First-principles data

Task: estimate the DFT-LDA result for a sheet of MoTe2.
Answer: E_form -0.26 eV atom⁻¹

Q: What does LAK give for α-elemental magnesium?
A: The mean atomic volume is 22.3 Å³/atom.
Experimentally, it has a volume of 23.79 Å³/atom (diffraction).

Task: estimate the DFT (PBE) result for Ni2Co2Si3Ge [Pm, no. 6] (superlattice, 1/1 stacking).
Answer: E_form -0.45 eV atom⁻¹

Q: What does HSE06 hybrid DFT give for an ultrathin sheet of WTe2 (tungsten(IV) telluride) (bilayer, one layer rotated by 180°, Te at the hollow site)?
A: The computed minimum direct energy gap is 1.623 eV.